ClPTe (P3m1, trigonal)
functional: RPA@r2SCAN
ΔH_f: -0.14 eV atom⁻¹

sulfurous oxychloride (SOCl2) (P21/m, monoclinic)
functional: RS-DDH
theoretical band-gap energy: 6.12 eV

elemental nitrogen (N) (P-1, triclinic), uniaxial [010] strain of -1.5%
functional: DFT (LDA)
hole eff. mass (directional harmonic avg.): 4.920 m₀

NiW7 (I4/mmm, tetragonal)
functional: DFT-PBEsol
mean atomic volume: 15.2 A^3/atom

CCaRu (P4/nmm, tetragonal)
functional: DFT-r2SCAN
ΔH_f: 0.01 eV atom⁻¹

orthorhombic diantimony trisulfide, uniaxial [001] strain of +1.5%
functional: r2SCAN+D3(BJ)
mean atomic volume: 24.7 A^3/atom
experimental value: unstrained Sb2S3 (Pnma): volume = 24.41 Å³/atom (diffraction)

potassium hexafluorobismuthate(V) (KBiF6) (R-3, rhombohedral)
functional: DFT-PBEsol
theoretical band-gap energy: 3.05 eV

LiCuIn2Se4 (I-42m)
functional: DFT-HSE06
theoretical lowest direct bandgap: 1.335 eV
experimental value: LiCuIn2Se4 (alloy, I-42d): band gap = 1.5 eV

CsSrCO3F (P-6m2), -2% biaxial strain in the (11-20) plane
functional: DFT-PBEsol
electron effective mass m*: 0.51 m₀

C14H20CuF12N2O2 (P2/c, monoclinic), at p = 1.5 GPa
functional: r2SCAN+D3(BJ)
maximum atom-resolved spin moment: 0.616 Bohr magnetons

Ti4PbSiN2 (P-6m2)
functional: PBEsol+DMFT
maximum long-time d-shell magnetic moment in the paramagnetic phase: 0.162 Bohr magnetons
instantaneous d-shell moment (maximum over sites): 1.577 Bohr magnetons
mass enhancement m*/m: 1.204

Ca3CoO (Pm-3m, cubic), ferromagnetic alignment
functional: PBEsol+SOC
maximum atom-resolved spin moment: 1.330 Bohr magnetons
largest magnitude of the atomic orbital moment μ_L: 0.169 Bohr magnetons

N6Zn (C2, monoclinic), at p = 2 GPa
functional: DFT-r2SCAN
maximum distance from Zn to its first-shell neighbors: 2.042 Å
volume change: -7.613 %

Cd3Mg3Se2Te4 (P3m1, trigonal)
functional: DFT (LDA)
hole eff. mass (directional harmonic avg.): 0.276 m₀

S (R-3), at 1.5 GPa
functional: rev-vdW-DF2
mean atomic volume: 20.8 A^3/atom
experimental value: S (R-3) at ambient pressure: volume = 23.56 Å³/atom (183 K, diffraction)

Au2MnPt9 (P4/mmm, tetragonal), (100)-plane biaxial strain: -1.5%
functional: OFR2
density of states within about 0.4 eV of the Fermi energy: 0.916 states/eV per atom
spin polarisation in the vicinity of the Fermi level: 6.58 %
maximum atom-resolved spin moment: 3.807 Bohr magnetons